orthorhombic perovskite terbium scandate, on the r2SCAN structure | TASK (remark: 4f levels left out) | calculated direct band gap: 5.73 eV; vs measured: TbScO3 (Pnma): band gap 5.61 eV (film, ellipsometry)
sillenite-type Bi12GeO20, on the r2SCAN structure | G0W0 from PBE | calculated direct band gap: 3.95 eV
chalcopyrite silver indium selenide, on the r2SCAN+rVV10 structure | PBE0 | calculated direct band gap: 1.52 eV; vs measured: band gap 1.24 eV (chalcopyrite, 300 K)
cubic copper nitride, on the r2SCAN structure | an optimally tuned hybrid with spin-orbit coupling | calculated direct band gap: 1.62 eV; vs measured: Cu3N (cubic anti-ReO3, Pm-3m): smallest direct gap 1.68 eV (film, 300 K, FTIR transmission and reflection)
La2ZrS5 (Pnma, orthorhombic), on the r2SCAN structure | DD-r2SCANH with spin-orbit coupling | calculated direct band gap: 2.07 eV
vacancy-ordered double perovskite Rb2SnBr6 (Fm-3m) | DFT-PBEsol | calculated direct band gap: 1.14 eV
LaVO4 (P21/c) | r2SCAN0 | calculated direct band gap: 6.50 eV
KH3Se2O6 (potassium trihydrogen selenite) (Pbcn, orthorhombic), on the r2SCAN+rVV10 structure | G0W0 from r2SCAN | calculated direct band gap: 7.63 eV; vs measured: optical gap 4.9 eV (single crystal, 298 K, approximate value, optical absorption edge)
CdMoTeO6 (P-421m), on the r2SCAN+rVV10 structure | G0W0 from PBE | calculated direct band gap: 4.92 eV; vs measured: band gap 3.59 eV (tetragonal)
Tl4CdI6 (P4/mnc), on the r2SCAN+rVV10 structure | DD-RSH-CAM with spin-orbit coupling | calculated direct band gap: 2.60 eV; vs measured: band gap 2.8 eV (direct)
aragonite-type lead carbonate | HSEsol | calculated direct band gap: 4.66 eV; vs measured: band gap 4.4 eV
LiF (lithium fluoride) (Fm-3m, cubic) | DFT-HSE06 | calculated direct band gap: 11.52 eV; vs measured: band gap 13.6 eV (direct)
CsTmCdTe3 (Cmcm, orthorhombic), on the r2SCAN+rVV10 structure | B3LYP (remark: 4f levels left out) | calculated direct band gap: 2.67 eV; vs measured: band gap 2.01 eV (orthorhombic)
marcasite-type osmium diphosphide | HSE06, corrected for spin-orbit coupling | calculated direct band gap: 1.74 eV
Hg3AsS4Br (P63mc, hexagonal), on the r2SCAN structure | LC-ωPBE | calculated direct band gap: 7.43 eV
K2CuNbS4 (Fddd, orthorhombic), on the r2SCAN+rVV10 structure | HISS | calculated direct band gap: 3.56 eV
cubic perovskite calcium titanate | LAK | calculated direct band gap: 2.96 eV; vs measured: CaTiO3 (orthorhombic perovskite, Pnma): smallest direct gap 3.5 eV (Gamma-Gamma, approximate)
B1 barium selenide | r2SCAN-L | calculated direct band gap: 2.45 eV; vs measured: smallest direct gap 3.66 eV (NaCl structure, 2 K, at X)
rock-salt SrSe (Fm-3m), on the r2SCAN+rVV10 structure | HSE06 with spin-orbit coupling | calculated direct band gap: 3.56 eV; vs measured: smallest direct gap 4.47 eV (NaCl type, single crystal, 2 K, direct gap at X point)
ErBiW2O9 (Pnma), on the r2SCAN structure | r2SCAN0 (remark: 4f levels left out) | calculated direct band gap: 5.35 eV
CdI2-type germanium diiodide (P-3m1, trigonal), on the r2SCAN+rVV10 structure | DD-RSH-CAM with spin-orbit coupling | calculated direct band gap: 2.69 eV; vs measured: band gap 2.59 eV (optical measurement)
Ba3V2O8 (barium orthovanadate) (R-3m, rhombohedral) | revPBE+D3 | calculated direct band gap: 3.90 eV; vs measured: band gap 3.8 eV (powder, diffuse reflectance)
tetragonal strontium tungstate | DFT-PBEsol | calculated direct band gap: 4.42 eV
antifluorite potassium selenide (Fm-3m, cubic), on the r2SCAN+rVV10 structure | r2SCAN0 | calculated direct band gap: 4.05 eV